DFT results

When Ca$_{5}$ZnO$_{6}$ (P$\bar{6}$m2) is calculated with DFT (r2SCAN), the volume per atom is 16 A^3/atom.
We ran PET-OMAD-S (machine-learned potential) on MgHg2N2 (P-3m1) and found that its volume per atom is 14 A^3/atom.
We ran RPBE on half-Heusler LuPtBi and found that its volume per atom is 26 A^3/atom.
We ran DFT-PBEsol on Fe6PtNi (P4/mmm) and found that its volume per atom is 12 A^3/atom.
When GdCo4B4 (P42/nmc) (-1.2% uniaxial strain along [110]) is calculated with MACE-MPA-0 (machine-learned potential), the volume per atom is 10 A^3/atom.
When ScGa$_{3}$Al$_{4}$N$_{8}$ (Pm) is calculated with PET-MAD-S 1.6 (machine-learned potential), the volume per atom is 11 A^3/atom.
When Pb$_{8}$S$_{6}$SeTe (R$\bar{3}$m) (-0.5% uniaxial strain along [0001]) is calculated with PET-OMAD-S (machine-learned potential), the volume per atom is 27 A^3/atom.
When TaMo$_{3}$ (Cmmm) is calculated with PET-OMAD-S (machine-learned potential), the volume per atom is 16 A^3/atom.
When Sr2HfRuO6 (P4/mmm) is calculated with DFT-PBEsol (remark: doubtful), the volume per atom is 13 A^3/atom.
We ran PET-OMAD-S (machine-learned potential) on Pb2GaSbO6 (P4/mmm) (+1% biaxial strain in the (100) plane) and found that its volume per atom is 13 A^3/atom.
We ran DFT-PBE on In$_{3}$Cu$_{5}$O$_{4}$ (Pm) (at 4.5 GPa) and found that its volume per atom is 15 A^3/atom.
We ran DFT-PBE on NbTaN$_{2}$ (P$\bar{6}$m2) (-1% biaxial strain in the (0001) plane) and found that its volume per atom is 11 A^3/atom.
When Cs$_{2}$SiS$_{4}$ (C2/m) is calculated with DFT-PBEsol, the volume per atom is 31 A^3/atom.
We ran PET-OMAD-S+D3(BJ) (machine-learned potential) on Ruddlesden–Popper Li$_{2}$SrTa$_{2}$O$_{7}$ (I4/mmm) and found that its volume per atom is 11 A^3/atom. In experiments on Li2SrTa2O7 (I4/mmm), the volume is 11.83 Å³/atom (diffraction).
When CdZnSeTe (R3m) (+1.6% biaxial strain in the (0001) plane) is calculated with DFT-PBE, the volume per atom is 30 A^3/atom.
When NaBiO2 (R-3m) is calculated with DFT (LDA), the volume per atom is 19 A^3/atom. Experimentally, NaBiO2 (C2/c) has a volume of 15.60 Å³/atom (diffraction).